* GaAlAs2 in Cm, -0.8% uniaxial strain along [100]: DFT (LDA) CBM effective mass 0.06 m_0
* CaFe2B2O6 in I4/mcm: PBE+U net spin moment 0.00 Bohr magnetons per atom
* LiMnRhO4 in No. 74, +2% uniaxial strain along [100], other dimensions held: DFT (PBEsol) directionally averaged hole effective mass (harmonic mean) 1.597 m_0, largest local magnetic moment (spin contribution) 2.474 μ_B, elastic strain energy 2.869 meV per atom, uniaxial stress (+ tensile, − compressive) 4.703 GPa
* In3PAsSb in P3m1: PET-OMat-S (machine-learned potential) elastic stiffness constant C44 19.44 GPa, Poisson's ratio (Hill) 0.292, empirical-model Hv 3.275 GPa, polycrystalline longitudinal sound velocity 3.789 km s⁻¹, transverse acoustic velocity vT in polycrystalline form 2.053 km s⁻¹, Debye temperature ΘD from the average sound velocity 217.7 K
* LiRhIn2 in No. 225: DFT (PBEsol) density of states within about 0.2 eV of the Fermi energy 0.368 states/eV per atom, average vF 9.039 10⁵ m/s, Drude ħω_p (rms average over x, y and z) 7.003 eV, orientationally averaged ρλ figure of merit 9.356 10⁻¹⁶ Ω m²
* Sr2FeI6 in No. 225, at 4 GPa: DFT (PBEsol) calculated lowest direct bandgap 0.428 eV
* Mg3CdS4 in No. 215, -1.5% biaxial strain in the (111) plane: DFT (LDA) CBM effective mass 0.22 m_0
* MnBi2Se4 in No. 12, -0.5% biaxial strain in the (001) plane: DFT (PBEsol) largest local magnetic moment (spin contribution) 4.068 μ_B, elastic strain energy 0.401 meV per atom, average in-plane stress (tensile positive) -0.425 GPa; vs experimental value: unstrained MnBi2Se4 (C2/m): ordered moment 3.45 μB (single crystal, for Mn, 4.2 K, single-crystal neutron diffraction)
* osmium diselenide in No. 205, -2.4% biaxial strain in the (001) plane: DFT (PBEsol) average volume per atom 16.8 Å³/atom; vs experimental value: unstrained OsSe2 (Pa-3): volume 17.52 Å³/atom (diffraction)
* GaPSe4 in I-4, -1.2% biaxial strain in the (001) plane: DFT (PBE) out-of-plane strain normal to (001) 1.163 %
* Ga3NAs2 in P3m1, -0.5% uniaxial strain along [0001]: DFT (PBE) density of states within about 0.2 eV of the Fermi energy 0.102 states/eV per atom, elastic strain energy 0.253 meV per atom, uniaxial stress (+ tensile, − compressive) -0.730 GPa
* PbGeS4 in No. 65: DFT (PBE) (remark: without LO-TO splitting) highest optical phonon frequency at Γ 303 cm⁻¹
* MgCdZn2O4 in No. 38, +1.6% uniaxial strain along [010], other dimensions held: DFT (r2SCAN) CBM effective mass 0.23 m_0
* Ge7Si in No. 156: DFT (PBE) formation enthalpy 0.02 eV per atom
* CdIn2GeO6 in No. 187, on the lattice of ZnIn2GeO6: DFT (PBEsol) density of states within about 0.2 eV of the Fermi energy 0.093 states/eV per atom
* B2PN, 2D sheet, +1.6% uniaxial strain along a shortest lattice vector, other dimensions held: GFN1-xTB (tight binding) directionally averaged hole effective mass (harmonic mean) 0.328 m_0, elastic strain energy 4.789 meV per atom, 2D uniaxial stress σ (positive in tension) 2.649 N/m